DFT results

## RhSn2 (space group I4/mcm, no. 140)
PBE+D3 results
V/N: 19.5 Å3/atom
expt.: volume = 19.25 Å³/atom (diffraction)

## Re2Al (space group I4/mmm, no. 139)
r²SCAN0 results
V/N: 13.9 Å3/atom

## BaGa4Se7 (space group Pc, no. 7)
LAK results
V/N: 28.2 Å3/atom
expt.: volume = 26.01 Å³/atom (93 K, diffraction)

## Th2Se5 (space group Pbcn, no. 60)
MS2 results
V/N: 24.0 Å3/atom
expt.: volume = 24.07 Å³/atom (diffraction)

## BaAg2SnS4 (space group I222, no. 23)
HSE06+D3 results
V/N: 23.8 Å3/atom
expt.: volume = 24.78 Å³/atom (diffraction)

## Na2SiO3 (space group Cmc21)
PBE+D3 results
V/N: 12.8 Å3/atom
expt.: volume = 12.58 Å³/atom (diffraction)

## K3SmAs2S8 (space group C2/c)
LAK results
V/N: 28.1 Å3/atom
expt.: volume = 27.49 Å³/atom (220 K, diffraction)

## Cr23C6 (space group Fm-3m, no. 225)
r2SCAN meta-GGA results
V/N: 10.4 Å3/atom
expt.: volume = 10.41 Å³/atom (diffraction)

## rock-salt LiCl (space group Fm-3m, no. 225)
revPBE results
V/N: 18.0 Å3/atom
expt.: volume = 17.00 Å³/atom (diffraction)

## BaV2O5(SeO3) (space group Pnma, no. 62)
r²SCAN+rVV10 results
V/N: 13.8 Å3/atom
expt.: volume = 14.02 Å³/atom (296 K, diffraction)

## ScCu2 (space group I4/mmm, no. 139)
DFT (PBEsol) results
V/N: 14.6 Å3/atom

## ZnIn2Te4 (space group I-4)
r²SCAN0 results
V/N: 34.0 Å3/atom

## LaCuOTe (space group P4/nmm, no. 129)
AM05 results
V/N: 19.7 Å3/atom

## CdIn2S4 (space group Fd-3m)
DFT-LDA results
V/N: 22.2 Å3/atom
expt.: volume = 22.48 Å³/atom (diffraction)

## tetragonal BiOBr
DFT (PBE) results
V/N: 24.6 Å3/atom
expt.: volume = 20.64 Å³/atom (diffraction)

## TlCl (space group Pm-3m)
HSE06+D3 results
remark: D3 may have made this false
V/N: 27.3 Å3/atom
expt.: volume = 29.68 Å³/atom (diffraction)